Calculations on orthorhombic Nb2MoSiGe [Pmc21] with PET-OMat-S (machine-learned potential) yield a cell volume per atom of 16.0 Å³ per atom.
With LDA, we obtain for B1 cadmium(II) sulfide a cell volume per atom of 19.2 Å³ per atom. When CdS (F-43m) is measured, the volume is 24.81 Å³/atom (diffraction).
Calculations on tetragonal PbSn4SeTe4 [I4/mmm] with SevenNet-0 (machine-learned potential) yield a cell volume per atom of 32.4 Å³ per atom.
Calculations on Fe5Si2Ge [I4/mmm] with PBEsol yield a cell volume per atom of 10.6 Å³ per atom.
Calculations on NaCl-type plutonium monoselenide with PBEsol yield a cell volume per atom of 24.1 Å³ per atom. In experiments on it, the volume is 24.05 Å³/atom (diffraction).
Calculations on LaIrSbO [P4/nmm] with r2SCAN yield a cell volume per atom of 20.1 Å³ per atom.
Calculations on monoclinic Ag2CdSnTeS2Se [Cm] with PBEsol yield a cell volume per atom of 26.6 Å³ per atom.
Calculations on Ca4Ag2CN [Amm2] with r2SCAN yield a cell volume per atom of 21.1 Å³ per atom.